DFT results

Crystal, Space group, System, Functional, Remark, Result, experimental value
NiAs-type IrSn, P63/mmc, -, GGA-PBE, -, unit-cell parameter a 4.026 Å; lattice constant c 5.647 Å; volumetric mass density 13.03 g/cm^3; ⟨dNN⟩ 2.719 Å, a = 3.98 Å (B8_1)
SrCdS2O8, Amm2, -, DFT-LDA, doubtful, harmonic average of the effective mass of holes over crystal directions 3.666 m0, -
PtPdSi2, P2_1/m, -, LAK, -, DOS within ~0.2 eV of EF 0.220 states/eV per atom, -
MgCdS2, R3m, -, GGA-PBEsol, -, unit-cell parameter a 4.065 Å; lattice constant c 19.82 Å; volumetric mass density 3.527 g/cm^3; ⟨dNN⟩ 2.465 Å; minimum distance from Mg to its nearest neighbors 2.443 Å; distance from Mg to its farthest first-shell neighbor 2.461 Å, -
SrGe2, P-3m1, -, GGA-PBE, without LO-TO splitting, highest Γ-point phonon frequency 211 1/cm, -
Ta2O5 (tantalum pentoxide), C2/m, biaxially strained by -1% in the (001) plane, SevenNet-l3i5 (machine-learned potential), -, V/N 14 Å³/atom, unstrained Ta2O5 (Pmmm): volume = 12.73 Å³/atom (diffraction)
W3Se5S, -, "ultrathin sheet, both in-plane lattice constants changed by +2%", HSE06@PBE, -, calculated VBM–CBM gap 2.0 eV, -
hcp Ir, P63/mmc, at 15 GPa, GGA-PBEsol, without LO-TO splitting, highest Γ-point phonon frequency 233 1/cm, -